Fe$_2$PI (R$\bar{3}$m) by DFT-PBE → formation energy 0.03 eV/atom
In$_3$NPAs (Imm2), sheared by +4.5% between the [010] and [001] axes by DFT-PBEsol → mean NN distance 2.394 Å, minimum first-shell distance around As 2.565 Å, maximum first-shell As–neighbour separation r$_{max}$ 2.596 Å
AlBNAs (P$\bar{6}$m2), under biaxial strain of +1% in the (0001) plane, other dimensions fixed by DFT (LDA) → m$_e$* 0.25 m₀
YGaO$_3$ (C2/m) by SevenNet-l3i5 (machine-learned potential) → lowest optical phonon frequency at Γ (imaginary shown as negative) 85.49 1/cm
Cu$_2$O (Pn$\bar{3}$m) by DFT-PBEsol → calculated min. direct gap 0.550 eV; vs lab value: band gap 2.1 eV (298 K)
AgCu$_3$Pd$_2$Sn$_2$ (R3m) by DFT-PBEsol → density ρ 10.19 g/cm3, mean NN distance 2.613 Å, lattice parameter a 4.410 Å, lattice parameter c 21.73 Å, average Pd-site bond length (14 nearest neighbors) 2.901 Å
SnGe2SiO8 (Imm2) by DFT-r2SCAN → calculated E$_{gap}$ 2.68 eV
AgCuSn2 (P-3m1) by SevenNet-0 (machine-learned potential) → G$_{Hill}$ 11.12 GPa, Hill-averaged Young's modulus 31.51 GPa, elastic modulus C$_{11}$ 83.21 GPa, elastic modulus C$_{12}$ 69.33 GPa, elastic modulus C$_{13}$ 47.75 GPa, elastic modulus C$_{33}$ 79.39 GPa
CaCl2, sheet, +2.4% biaxial strain in its plane by DFT-r2SCAN → calculated min. direct gap 6.654 eV
FeNbO4 (Cmmm), +2% biaxial strain in the (001) plane, other dimensions held by DFT-PBEsol (remark: not the ground state) → mean NN distance 2.002 Å, minimum first-shell distance around Nb 1.998 Å, maximum first-shell Nb–neighbour separation r$_{max}$ 2.003 Å
EuScMn$_4$P$_4$ (P2/m), ε_[010] = +2.4%, uniaxial by SevenNet-0 (machine-learned potential) → volume 16.2 Å³ per atom
CoPdNi$_2$Si$_8$ (Cm), under biaxial strain of +1.6% in the (010) plane, other dimensions fixed by DFT-r2SCAN → mean NN distance 2.344 Å, minimum first-shell distance around Si 2.319 Å, maximum first-shell Si–neighbour separation r$_{max}$ 2.974 Å
SnPbSSe (Pm), ε_[010] = -0.75%, uniaxial by GW (G₀W₀@PBEsol) → calculated E$_{gap}$ 0.77 eV
Zr$_3$GeO$_8$ (C2/m), using the Sn$_3$GeO$_8$ cell parameters by DFT-PBEsol → mean NN distance 1.960 Å, average Zr-site bond length (6 nearest neighbors) 2.073 Å
tetragonal Mo$_5$Si$_3$ (I4/mcm), biaxially strained by -0.5% in the (001) plane by MACE-MPA-0 (machine-learned potential) → E$_{strained}$ − E$_{unstrained}$ 1.276 meV per atom, average in-plane stress (σ$_{xx}$ + σ$_{yy}$)/2 (tensile > 0) -2.878 GPa
WTi3Si4 (Pmm2), at 4 GPa by DFT-PBEsol → D(E) averaged from about 0.2 eV below to about 0.2 eV above E$_F$ 0.478 states/eV per atom
Mn$_3$Co$_6$Ga$_2$Sn (P$\bar{3}$m1) by RPBE → D(E) averaged from about 0.4 eV below to about 0.4 eV above E$_F$ 0.521 states/eV per atom, maximum local spin moment 2.831 μ_B
Co$_3$Pd (C2/m) by DFT-PBEsol → magnetic moment per atom 1.36 μ_B/atom
geikielite (MgTiO$_3$), 2.5 GPa by DFT (LDA) (remark: doubtful) → m$_h$* (harmonic average over directions) 2.113 m₀
Cd$_2$SSe (P3m1), biaxially strained by +2.25% in the (0001) plane by PBE+D4 → volume 27.6 Å³ per atom
Na4Au2SbAs (Amm2) by PET-MAD-S 1.6 (machine-learned potential) → volume 24.3 Å³ per atom
TiNb$_4$VN$_6$ (Pmm2), 4 GPa by DFT (LDA) → D(E) averaged from about 0.4 eV below to about 0.4 eV above E$_F$ 0.526 states/eV per atom
Pb2MgFeO4 (Pmmm) by DFT-PBEsol → D(E) averaged from about 0.2 eV below to about 0.2 eV above E$_F$ 0.358 states/eV per atom, spin polarization ratio near the Fermi energy -65.89 %, maximum local spin moment 2.669 μ_B
ilmenite-type ZnSiO$_3$ by DFT-PBEsol → calculated min. direct gap 3.731 eV
Sn$_3$SSe$_5$, sheet, in-plane strain: +1%, biaxial by HSE03 (remark: doubtful) → valence band maximum below the vacuum level 6.54 eV
Pb$_2$Rh (I4/mcm) by optB88-vdW → volume 24.1 Å³ per atom; vs lab value: volume 21.64 Å³/atom (diffraction)
CoNiAl2 (P4/mmm), at 6 GPa by DFT-PBEsol → lowest optical phonon frequency at Γ (imaginary shown as negative) 198.0 1/cm
LaScO$_3$ (C2/m), 12 GPa by DFT-PBE → maximum first-shell O–neighbour separation r$_{max}$ 2.547 Å, relative change in volume ΔV/V$_0$ -8.549 %
HfGeSi$_4$N$_8$ (Pm) by DFT-PBEsol → average Hf-site bond length (4 nearest neighbors) 1.986 Å
BiRuO3 (R3m), on the lattice of BiAlO3 by DFT-PBE (remark: doubtful) → magnetic moment per atom 0.07 μ_B/atom
CuNi2O3 (P-3m1) by DFT (LDA) (remark: doubtful: it includes the strain energy of another functional's geometry) → formation energy -0.75 eV/atom
CaTiO$_3$ (P4mm) by SCAN → volume 11.7 Å³ per atom; vs lab value: CaTiO3 (Pnma): volume 11.17 Å³/atom (298 K, diffraction)